Simulation summary

Se (space group Pm-3m), (111) surface, 12.9 Å film
functional: WC
remark: doubtful
density of states within about 0.2 eV of the Fermi level: 0.431 states/eV per atom

ZnLa₃N (space group R3̄c), (112̄0)-oriented surface, 14.1 Å slab
functional: DFT (PBEsol)
density of states within about 0.2 eV of the Fermi level: 0.864 states/eV per atom

CrB₂ (space group R3̄m), (112̄0)-oriented surface, 4.3 Å slab
functional: HSE06 hybrid DFT
density of states within about 0.2 eV of the Fermi level: 0.309 states/eV per atom

Zn₃NiZr₂, (101̄0)-oriented film, approximately 9 Å thick, indexed in the unit cell of the ordered structure
functional: BEEF-vdW
density of states within about 0.2 eV of the Fermi level: 0.835 states/eV per atom
spin polarisation near the Fermi level: 5.83 %
largest spin moment on one atom: 0.444 μB

tetragonal Fe₂B
functional: DFT (PBEsol)
density of states within about 0.2 eV of the Fermi level: 0.826 states/eV per atom
spin polarisation near the Fermi level: -11.97 %
largest spin moment on one atom: 1.751 μB
expt.: ordered moment 1.9 μB (tetragonal CuAl2-type, for Fe)

Hf3ZrC4 (space group P4/mmm), (110) surface, 11.6 Å film
functional: HSE06 hybrid DFT
density of states within about 0.2 eV of the Fermi level: 0.125 states/eV per atom

Ag₂AuSr (space group R3m), (112̄0)-oriented surface, 9.3 Å slab
functional: DFT-LDA
density of states within about 0.2 eV of the Fermi level: 0.396 states/eV per atom

Ta₂Ti₄C₅ (space group C2/m), (110)-oriented surface, 4.4 Å slab
functional: v2-sregTM
density of states within about 0.2 eV of the Fermi level: 0.631 states/eV per atom

Y3RhAl3Sn2 (space group P-62m)
functional: HSE06 hybrid DFT
density of states within about 0.2 eV of the Fermi level: 0.215 states/eV per atom

Al (space group P4₁32), (001)-oriented surface, 10.4 Å slab
functional: DFT-LDA
density of states within about 0.2 eV of the Fermi level: 0.423 states/eV per atom

NbWS2Te2 (space group Cm), sheet, 2 layers
functional: r2SCAN+D3(BJ)-ATM
density of states within about 0.2 eV of the Fermi level: 0.589 states/eV per atom

HfPdSi2 (space group Pmc21)
functional: r2SCAN meta-GGA
density of states within about 0.2 eV of the Fermi level: 0.463 states/eV per atom

Sn₂Ca₄N, (001)-oriented film, thickness t ≈ 7 Å (ordered-cell indices), Cd substitution at the outermost Ca sites
functional: r2SCAN meta-GGA
density of states within about 0.2 eV of the Fermi level: 0.383 states/eV per atom

Ga₂Pd₂LaBa, (112̄0)-oriented film, roughly 9 angstroms thick
functional: DFT (PBEsol)
density of states within about 0.2 eV of the Fermi level: 0.741 states/eV per atom

Zn₄MoTi₅ (space group P4/mmm), (110)-oriented surface, 8.9 Å slab
functional: r2SCAN meta-GGA
density of states within about 0.2 eV of the Fermi level: 1.063 states/eV per atom

rock-salt InSe, (001)-oriented surface, 17.4 Å slab
functional: TASK
density of states within about 0.2 eV of the Fermi level: 0.386 states/eV per atom

Pt₅Ru (space group P4/mmm), (110)-oriented surface, 5.8 Å slab
functional: HSE06 hybrid DFT
remark: doubtful
density of states within about 0.2 eV of the Fermi level: 0.888 states/eV per atom

PtCo₂Mo, (100)-oriented film, approximately 7 Å thick, with Ni on the outermost Co sites
functional: DFT-LDA
density of states within about 0.2 eV of the Fermi level: 1.233 states/eV per atom
spin polarisation near the Fermi level: -8.62 %
largest spin moment on one atom: 0.515 μB

IrSi (space group P2₁/c), (010)-oriented surface, 11.4 Å slab
functional: r2SCAN+SOC
density of states within about 0.2 eV of the Fermi level: 0.302 states/eV per atom

MoTiC, (112̄0)-oriented film, approximately 8 Å thick, with Zr on the outermost Ti sites
functional: optB88-vdW
density of states within about 0.2 eV of the Fermi level: 0.765 states/eV per atom

TlFe₂Se₂ (space group I4/mmm), (100)-oriented surface, 3.6 Å slab
functional: TM
density of states within about 0.2 eV of the Fermi level: 0.456 states/eV per atom
spin polarisation near the Fermi level: -10.34 %
largest spin moment on one atom: 2.595 μB

TlSr, (110)-oriented film, roughly 8 angstroms thick
functional: DFT-LDA
density of states within about 0.2 eV of the Fermi level: 0.882 states/eV per atom

InRh₃Mg₂ (space group P4/mmm), (110)-oriented surface, 4.4 Å slab
functional: rev-vdW-DF2
density of states within about 0.2 eV of the Fermi level: 1.470 states/eV per atom

Ga₂NbTa₂ (space group P4/mbm), (100)-oriented surface, 13.7 Å slab
functional: WC
density of states within about 0.2 eV of the Fermi level: 0.612 states/eV per atom

Pt₅Rh (space group Cmmm), (100)-oriented surface, 9.7 Å slab
functional: DFT (PBEsol)
density of states within about 0.2 eV of the Fermi level: 1.810 states/eV per atom

Cu₄Pt₃ (space group C2/m), (100)-oriented surface, 10.4 Å slab
functional: r2SCAN+SOC
density of states within about 0.2 eV of the Fermi level: 0.632 states/eV per atom

Al₅NbTi₂ (space group I4/mmm)
functional: HISS
density of states within about 0.2 eV of the Fermi level: 0.375 states/eV per atom

AuPtCaSr, (110)-oriented film, roughly 8 angstroms thick
functional: HSE06 hybrid DFT
remark: doubtful
density of states within about 0.2 eV of the Fermi level: 0.251 states/eV per atom

NiPtFeMo, (100)-oriented film, approximately 7 Å thick, with Mn on the outermost Fe sites
functional: optPBE-vdW
remark: doubtful
density of states within about 0.2 eV of the Fermi level: 1.000 states/eV per atom
spin polarisation near the Fermi level: -14.47 %
largest spin moment on one atom: 3.615 μB

Cu5Si (space group P-62m), (10-10) surface, 3.8 Å film
functional: DFT-LDA
density of states within about 0.2 eV of the Fermi level: 0.344 states/eV per atom

ZnAgPdCa (space group R3m)
functional: DFT (PBEsol)
density of states within about 0.2 eV of the Fermi level: 0.378 states/eV per atom
mean Fermi velocity: 8.320 10⁵ m/s
shear modulus (Hill average): 25.55 GPa
Young's modulus (Hill average): 66.34 GPa
elastic constant C11: 126.6 GPa
elastic constant C12: 59.55 GPa

PdNi, (11-20) film, about 8 Å thick, with Fe for the outermost Pd
functional: r2SCAN meta-GGA
density of states within about 0.2 eV of the Fermi level: 0.773 states/eV per atom
spin polarisation near the Fermi level: -55.74 %
largest spin moment on one atom: 3.456 μB